We ran HSE06, on the structure from r2SCAN+U, of the electrons alone, at long wavelengths on Na$_2$LiMnCO$_7$P (space group P1) and found that its refractive index anisotropy (Δn) is 0.060 and its RI is 1.571.

When Cs$_2$WO$_8$ (space group P2$_1$/c) is calculated with r2SCANh, of the electrons alone, at long wavelengths, the refractive index anisotropy (Δn) is 0.016 and the RI is 1.612.

We ran HSE06, of the electrons alone, at long wavelengths on Zr$_2$CdO$_5$ (space group Cmcm) and found that its refractive index anisotropy (Δn) is 0.059 and its RI is 1.945.

We ran r2SCANh, of the electrons alone, at long wavelengths on Si$_3$As$_4$ (space group P$\bar{4}$3m) and found that its refractive index anisotropy (Δn) is 0.000 and its RI is 3.504.

When SnZrO$_4$ (space group Cmmm) is calculated with r2SCAN, of the electrons alone, at long wavelengths, the refractive index anisotropy (Δn) is 0.148 and the RI is 2.078.

We ran r2SCAN, of the electrons alone, at long wavelengths on Ca2Al2O5 (space group Ima2) and found that its refractive index anisotropy (Δn) is 0.011 and its RI is 1.791.

When Nd2Sn2O7 (space group Fd-3m) is calculated with r2SCAN, of the electrons alone, at long wavelengths, the refractive index anisotropy (Δn) is 0.000 and the RI is 2.039.

We ran HSE06, on the structure from r2SCAN+U, of the electrons alone, at long wavelengths on mcbirneyite (V$_2$Cu$_3$O$_8$) and found that its refractive index anisotropy (Δn) is 0.232 and its RI is 2.090.

We ran HSE06, on the structure from r2SCAN+U, of the electrons alone, at long wavelengths on CrPrCaO$_4$ (space group Cmc2$_1$) and found that its refractive index anisotropy (Δn) is 0.031 and its RI is 2.084.

We ran r2SCAN0, of the electrons alone, at long wavelengths on La$_2$Si$_3$O$_9$ (space group P$\bar{1}$) and found that its refractive index anisotropy (Δn) is 0.098 and its RI is 1.624.

When Ca2GeO4 (space group Pnma) is calculated with r2SCANh, of the electrons alone, at long wavelengths, the refractive index anisotropy (Δn) is 0.045 and the RI is 1.701.

We ran HSE06, on the structure from r2SCAN+U, of the electrons alone, at long wavelengths on Sr2FeAl3O8 (space group P21) and found that its refractive index anisotropy (Δn) is 0.023 and its RI is 1.701.

When Ba2ZnTeO6 (space group Fm-3m) is calculated with r2SCANh, of the electrons alone, at long wavelengths, the refractive index anisotropy (Δn) is 0.000 and the RI is 2.006.

We ran HSE06, of the electrons alone, at long wavelengths on pyrochlore Y2Ti2O7 (space group Fd-3m) and found that its refractive index anisotropy (Δn) is 0.000 and its RI is 2.202. As measured, it has a refractive index of 2.34 (quoted bulk value).

We ran HSE06, of the electrons alone, at long wavelengths on Sr3Mo2O9 (space group C2/c) and found that its refractive index anisotropy (Δn) is 0.109 and its RI is 2.014.

When BaSrZr2O6 (space group I4mm) is calculated with HSE06, of the electrons alone, at long wavelengths, the refractive index anisotropy (Δn) is 0.001 and the RI is 2.027.